Calculated properties

* cubic BaZrO₃, uniaxial [001] strain of +1%: QSGW calculated E_gap 5.57 eV; vs measured: unstrained BaZrO3 (perovskite, Pm-3m): band gap 5.0 eV (powder, optical spectroscopy)
* ordered Mg₀.₅Zn₀.₅S (No. 160), under biaxial strain of -4.5% in the (0001) plane: TASK calculated E_gap 4.33 eV
* Sc4RhIn (P4/mmm): HSE06 calculated E_gap 0.00 eV
* Zn₃S₂Se (No. 157): r2SCAN0 calculated E_gap 4.02 eV
* MnSc2S2Se2 (P1): GW (G0W0 from HSE06) calculated E_gap 3.58 eV
* ordered Mg₀.₂Zn₀.₈Se₀.₄Te₀.₆ (No. 160), same cell size and shape as MgCd₄Se₂Te₃: HSE06 calculated E_gap 1.02 eV
* ScAgF₄ (No. 123): BLYP calculated E_gap 2.65 eV
* InScB₂Sb₄ (No. 121): revTPSS calculated E_gap 0.00 eV
* Sn₃ZnO₄ (No. 38), under biaxial strain of -1% in the (001) plane: HSE06+D3 calculated E_gap 1.23 eV
* BaCdSn₂Se₄ (No. 12), same cell size and shape as PbCdSn₂Se₄: HSE06 calculated E_gap 1.33 eV
* Ga₂Al₂N₃P (No. 156), pressurized to 5 GPa: HSE06 calculated E_gap 0.00 eV
* Mg2HfTiN4 (P2/m), +1% uniaxial strain along [001]: HSE06 calculated E_gap 1.65 eV
* ordered HgS₀.₂₅Se₀.₅Te₀.₂₅ (No. 25), same cell size and shape as Cd₄SSe₂Te: optB86b-vdW calculated E_gap 0.00 eV
* YInSe3 (R3m): SCAN0 calculated E_gap 2.44 eV
* Cd₂CuZnO₄ (No. 111): PBEsol+DMFT calculated E_gap 1.98 eV
* RuRhPtAl₃ (No. 38), under biaxial strain of -3% in the (001) plane: HSE12 calculated E_gap 0.00 eV
* GaAlS₂Se (No. 8): r2SCAN+D3(BJ) calculated E_gap 2.47 eV
* TiNbMoCu (F-43m), +1% biaxial strain in the (001) plane, other dimensions held: GGA-PBEsol calculated E_gap 0.00 eV
* ordered Zn₂AsI₀.₅Br₀.₅ (No. 82), under biaxial strain of -1.6% in the (100) plane: GW (G0W0 from HSE06) calculated E_gap 2.62 eV
* BaLa₂Pt₃Sn₃ (No. 155): HSE06 calculated E_gap 0.00 eV
* KAgO2 (C2/c), +1% biaxial strain in the (001) plane: r2SCAN+D4 calculated E_gap 1.58 eV
* CdSnS₂ (No. 186): PBE0 calculated E_gap 2.07 eV
* In₄Al₂P₃Sb₃ (No. 156), uniaxial ε_[11-20] = +1.6%, ε_⊥ = 0: sX-LDA calculated E_gap 0.00 eV
* ZrTaGe2Si2 (C2/m): HSE06 calculated E_gap 0.00 eV
* MgZnCd₅Te₇ (No. 8), pressurized to 3 GPa: HSE12 calculated E_gap 2.31 eV
* ordered LiZnAs₀.₂₅P₀.₇₅ (No. 8): HSE06 calculated E_gap 1.82 eV
* SrAg₅ (No. 191), under biaxial strain of -1.5% in the (11-20) plane: optB88-vdW calculated E_gap 0.00 eV
* ordered Sn₀.₁₂₅Si₀.₈₇₅ (No. 25), same cell size and shape as GeSi₇: LDA (remark: doubtful: the gap is so narrow that the bands may be crossed or inverted) calculated E_gap 0.07 eV
* ordered OsAl₀.₅In₀.₅O₄ (No. 2): HSE06 (remark: doubtful) calculated E_gap 0.94 eV
* ordered In₀.₅Ga₀.₂₅Al₀.₂₅As (No. 8): SOGGA11 calculated E_gap 0.48 eV
* SrMg2PtIn (I4mm): HSE06 calculated E_gap 0.00 eV
* BiCrF₆ (No. 148): HSE06 (remark: doubtful: it relaxed to a cell whose proportions differ from the given one's by over 8%) calculated E_gap 5.04 eV